Simulation summary

Formula, Symmetry, System, measured, Theory, Result
Ni(OH)F, "R3m, no. 160", -, -, r²SCAN+U+rVV10, incompressibility 83 GPa
SnSbTe, "R-3m, no. 166", -, -, r²SCAN+rVV10, shear elastic modulus 18 GPa; E 44 GPa
AlHf3N5, "R-3m, no. 166", -, -, r²SCAN, cell volume per atom 12.1 Å3/atom
AgAuRu2Se5, "Pca2_1, no. 29", -, -, r²SCAN+rVV10, formation energy from the elements -0.34 eV atom⁻¹
CoAl3O6, R32, -, -, r²SCAN+U, calculated energy gap 3.02 eV
Ge2N, "P2_1/c, no. 14", -, -, r²SCAN, formation energy from the elements 0.14 eV atom⁻¹
Cs2Au2CdBi2, C2/m, -, -, HSEsol, formation energy from the elements -0.30 eV atom⁻¹
ScSiO2(BO3), "P-1, no. 2", spin-restricted, -, r²SCAN, calculated energy gap 5.45 eV
In2SbSe5, Pm, -, -, r²SCAN+rVV10, formation energy from the elements -0.48 eV atom⁻¹
CsCl-type rubidium fluoride, -, -, RbF (Fm-3m): highest zone-centre phonon = 156 cm⁻¹ (far-infrared reflection), "r²SCAN, harmonic", "lowest Γ-point optical phonon frequency (r2SCAN, negative if imaginary) 130 cm⁻¹; highest optical phonon frequency at the Gamma point calculated with r2SCAN without LO/TO splitting 130 cm⁻¹; lowest r2SCAN vibrational frequency among modes that double the unit cell (negative for an imaginary mode) 25 cm⁻¹; r2SCAN imaginary soft-mode frequency (most negative value, 0 if none) 0 cm⁻¹; r²SCAN maximum phonon frequency ω_max 270 cm⁻¹; r2SCAN phonon frequency averaged over all modes 129 cm⁻¹"
lithium iron(III) diphosphate, "C2, no. 5", (201) facet, -, r²SCAN+U, ionization potential 6.53 eV
HfMoRu, "Pnma, no. 62", -, -, r²SCAN, cell volume per atom 17.7 Å3/atom
BaBiMnFeO5, "P4/nmm, no. 129", -, -, r²SCAN, formation energy from the elements -1.96 eV atom⁻¹
Y2ZnRuO6, P212121, -, -, r²SCAN, cell volume per atom 12.3 Å3/atom
NiZnAs, "F-43m, no. 216", -, -, r²SCAN+rVV10, incompressibility 120 GPa
MnRuO3(SO4), Cmc21, -, -, r²SCAN+U+rVV10, formation energy from the elements -1.34 eV atom⁻¹